Calculated properties

Formula; Space group; System; Theory; Computed energy band gap [eV]; measured
wurtzite lithium fluoride; -; -; HSE06; 10.03; LiF (Fm-3m): band gap = 13.6 eV (direct, at zone centre)
dilithium tungstate-IV; C2/c; -; an optimally tuned hybrid with spin-orbit coupling; 6.12; Li2WO4 (R-3): optical gap = 3.5 eV (indirect allowed Tauc fit, UV-Vis Kubelka-Munk Tauc plot)
orthorhombic NbI₂Br₃; Pmmn; -; HSE06+D3; 2.27; -
orthorhombic SrYbHf₂O₆; Pmc2₁; -; HSE06; 2.22; -
orthorhombic KCuS; Pnma; -; HSE06; 2.79; -
orthorhombic MnMoTeO₆; P2₁2₁2; -; r2SCAN+U+rVV10; 2.37; -
Mn2VSe3; R3m; -; HSE06; 1.91; -
vacancy-ordered double perovskite K2PdCl6; Fm-3m; -; DD-r2SCANH with spin-orbit coupling; 3.08; -
trigonal CuScS₂; P3m1; -; r2SCAN; 1.08; band gap = 2.05 eV (powder, diffuse reflection spectroscopy)
monoclinic PbSnTa₂O₈; Cc; ISPIN = 1; r2SCAN+rVV10; 2.23; -
Ba4NiSbO8; Cmmm; -; r2SCAN+U; 0.77; -
tetragonal Cs₂CuAuI₆; I4/mmm; -; HSE06; 1.27; -
orthorhombic BaCaRhH₅; Imm2; -; HSE06; 1.14; -
monoclinic symclosene; C2/c; -; r2SCAN+D4; 3.63; -
rhombohedral AgVCl₆; R3̄; -; HSE06; 1.19; -
monoclinic AcAlCl₆; Cc; -; HSE06; 6.44; -
cubic MnNi₃N; Pm3̄m; -; r2SCAN; 0.00; -
tetragonal BaMnRuAs₂; P4/nmm; -; r2SCAN; 0.00; -
rhombohedral ScAlN₂; R3̄m; -; HSE06; 1.92; -
defect chalcopyrite mercury gallium sulfide; -; -; r2SCAN; 2.03; band gap = 2.84 eV
rhombohedral CaCdS₂; R3̄m; -; r2SCAN+rVV10; 3.01; -
orthorhombic LiRuF₄; Cmmm; -; HSE06; 2.70; -
orthorhombic lanthanum orthotantalate; Cmc2₁; start: r²SCAN; GW (G₀W₀@r2SCAN); 5.36; -
monoclinic Hg₂TeI; C2/c; -; r2SCAN+rVV10; 1.07; -